According to PBEsol, the (11-20) surface of hexagonal-diamond Ge (P63/mmc) (6.0 Å film, hydrogen-capped) has an electron affinity of 3.06 eV.
At the r2SCAN level, Fe4Co6AlGa (I4/mmm, #139) shows a net magnetic moment of 1.70 μB/atom.
At the HSE06 level, the (11-20) surface of alpha-GeTe (R3m) (4.2 Å film) shows an electron affinity of 3.90 eV. Measurements on GeTe (R3m) find an electron affinity of 4.2 eV (2e+20 carriers per cm³, from Al-Al2O3-GeTe junction, tunnelling).
According to r2SCAN+rVV10, a 2D slab of epsilon-InSe (2 monolayers) has a calculated band gap of 1.42 eV. Measurements on InSe (P-6m2) find an optical gap of 2.84 eV (film, 1 layer, 300 K, photoluminescence).
According to PBE, w-BN (remark: doubtful: it includes the strain energy of another functional's geometry) has a formation energy of -1.16 eV/atom. Measurements on it find a formation enthalpy of -263.2 kJ/mol (powder, 298.15 K, fluorine bomb calorimetry).
At the SevenNet-l3i5 (machine-learned potential) level, the (11-20) surface of MgZn3O4 (R3m) (6.4 Å film) shows a surface energy of 0.98 J/m2.
At the HSE06@PBE level, the (001) surface of rutile HfO2 (8.1 Å thick film) shows a calculated smallest direct gap of 4.805 eV. As measured, bulk HfO2 (monoclinic, P21/c) has a smallest direct gap of 5.61 eV (powder, 300 K, diffuse reflectance).
At the PET-OMat-S (machine-learned potential) level, ZrTiVN3 (P3m1) shows a bulk modulus of 245 GPa.
At the SevenNet-l3i5 (machine-learned potential) level, neutral Al on the Sb site in In3AlN3Sb (Pmm2, #25) (relative to the pure elements, supercell of 32 atoms) shows a formation energy of 0.62 eV.
According to PBEsol, rock-salt TiN (Fm-3m) has a density of states within about 0.2 eV of the Fermi level of 0.421 states/eV per atom and a mean Fermi velocity of 7.072 10⁵ m/s.
According to SevenNet-0 (machine-learned potential), Cu5NiO8 (R-3m, #166) has a shear modulus (Hill average) of 21.01 GPa, a Young's modulus (Hill average) of 60.08 GPa, a highest zone-centre vibration of the computed cell of 521.3 cm⁻¹, an energy of mixing from Ni3O4 and Cu3O4 in the Fd-3m structure of -12.44 meV/atom, a Poisson's ratio (Hill average) of 0.430 and a longitudinal speed of sound in a polycrystal of 5.412 km/s.
According to LAK, the (11-20) surface of NaYbS2 (R-3m) (7.8 Å film) (remark: 4f levels left out) has an electron affinity of 2.31 eV.
At the PBE level, Sb4Te3Se3 (Cm) (remark: doubtful: it includes the strain energy of another functional's geometry) shows a formation energy of -0.16 eV/atom.
According to PBE, neutral Au on the Ni site in NiAu (R-3m, #166) (32-atom supercell, Au-rich conditions) has a formation energy of 0.10 eV.
At the PBE+D3(BJ) level, TiCl4 (P2/c) shows a volume of 24.6 Å³/atom. Experimentally, TiCl4 (P21/c) has a volume of 29.62 Å³/atom (150 K, diffraction).
At the PBEsol+D3(BJ) level, the (110) surface of GaAs (6.0 Å thick film) (remark: doubtful: it includes the strain energy of another functional's geometry) shows a surface energy of 1.00 J/m2. Experimentally, it has a surface energy of 0.73 J/m² (single crystal, (110) face, indentation bend fracture).